First-principles data

Task: estimate the DFT (r2SCAN) result for P_Te (site 2 of 2) in Ba4SeTe3 (Pmmm) (1 in every 12 substituted) (remark: doubtful: the run may have ended in a false, metastable or unconverged electronic or spin state).
Answer: largest atomic spin magnetic moment 0.625 μ_B

Task: estimate the HISS result for the (101) surface of Fe8N (I4/mmm) (8.3 Å film).
Answer: largest atomic spin magnetic moment 3.168 μ_B

Task: estimate the PBEsol+SOC result for FeYF6 (Fm-3m).
Answer: largest atomic spin magnetic moment 4.184 μ_B and largest magnitude of the atomic orbital moment μ_L 0.012 μ_B

Task: estimate the DFT (r2SCAN) result for TiWHf2O8 (Immm).
Answer: largest atomic spin magnetic moment 0.938 μ_B

When WNiO4 (P2/c) is measured, the ordered moment is 2.25 μB (single crystal, for Ni, single-crystal neutron diffraction).
Task: estimate the PBEsol+U result for wolframite WNiO4 (remark: not the ground state).
Answer: largest atomic spin magnetic moment 1.800 μ_B

Task: estimate the hybrid DFT (HSE06) result for VLiF4 (Cmmm).
Answer: largest atomic spin magnetic moment 1.878 μ_B

Task: estimate the HSE12s result for PdCo(11-20) (P-6m2) (6.6 Å thick film).
Answer: largest atomic spin magnetic moment 2.645 μ_B

Q: What does DFT (PBEsol) give for a neutral W vacancy in WMn2Si (P4/mmm) (32-atom cell)?
A: The largest atomic spin magnetic moment is 0.657 μ_B.

Q: What does HSE12s give for a neutral Sr vacancy (site 2 of 3) in Sr3CaFe4O12 (P4/mmm) (40-atom cell)?
A: The largest atomic spin magnetic moment is 3.777 μ_B.

Task: estimate the r2SCAN+rVV10 result for RuNiLaBaO6(1 0 0) (I-4) (11.1 Å thick film).
Answer: largest atomic spin magnetic moment 1.754 μ_B

Q: What does r2SCAN+D3(BJ)-ATM give for Se substituting for Br in RbCaBrI2 (P21/m) (1 in 6) (remark: doubtful: the result may have an error that comes from the set-up or the analysis)?
A: The largest atomic spin magnetic moment is 0.686 μ_B.

Q: What does optB88-vdW give for WZrMn2O8 (Cmmm) (remark: not the ground state)?
A: The largest atomic spin magnetic moment is 3.561 μ_B.

Q: What does r2SCAN+SOC give for PrLiGe (P-62m)?
A: The largest atomic spin magnetic moment is 1.905 μ_B and the largest magnitude of the atomic orbital moment μ_L is 0.427 μ_B.

Q: What does DD-r2SCANH give for Ti_Bi in Bi2S3O12 (C2/c) (1 in every 4 substituted) (remark: doubtful: differences from other cells or methods may come from unequal k-meshes, smearings or other settings)?
A: The largest atomic spin magnetic moment is 0.816 μ_B.

Task: estimate the DFT (PBEsol) result for AuFeSr2O6(11-20) (R-3) (5.6 Å thick film) (remark: not the ground state).
Answer: largest atomic spin magnetic moment 2.089 μ_B

Task: estimate the DD-r2SCANH result for neutral v_Ti (site 2 of 2) in Ti2HfSiO8 (Imm2) (48 atoms per supercell) (remark: doubtful: the cell's symmetry or starting geometry may have kept it from a lower structure).
Answer: largest atomic spin magnetic moment 0.580 μ_B

Task: estimate the DFT (PBEsol) result for the (10-10) surface of Y6FeSn2 (P-62m) (7.0 Å film) (remark: doubtful).
Answer: largest atomic spin magnetic moment 1.076 μ_B

Task: estimate the hybrid DFT (HSE06) result for ULi3O4 (I4/mmm).
Answer: largest atomic spin magnetic moment 1.076 μ_B

Q: What does hybrid DFT (HSE06) give for the (110) surface of LiMnF4 (P21/c) (8.5 Å film)?
A: The largest atomic spin magnetic moment is 3.465 μ_B.

Q: What does LDA+U give for MnLa4OS6 (P63mc) (remark: not the ground state)?
A: The largest atomic spin magnetic moment is 4.477 μ_B.

Q: What does hybrid DFT (HSE06) give for GaCoMo4Se2S6 (R3m)?
A: The largest atomic spin magnetic moment is 1.679 μ_B.

Task: estimate the hybrid DFT (HSE06) result for GaCr2V2Se8 (Imm2).
Answer: largest atomic spin magnetic moment 3.116 μ_B

Experiment gives Ni3Mn (Pm-3m) an ordered moment of 3.18 μB (Cu3Au type, ordered, for Mn, 298 K, neutron diffraction).
Q: What does vdW-DF-cx give for L12 Ni3Mn (Pm-3m)?
A: The largest atomic spin magnetic moment is 3.143 μ_B.

Q: What does rVV10 give for HoSI (Pmmn)?
A: The largest atomic spin magnetic moment is 3.773 μ_B.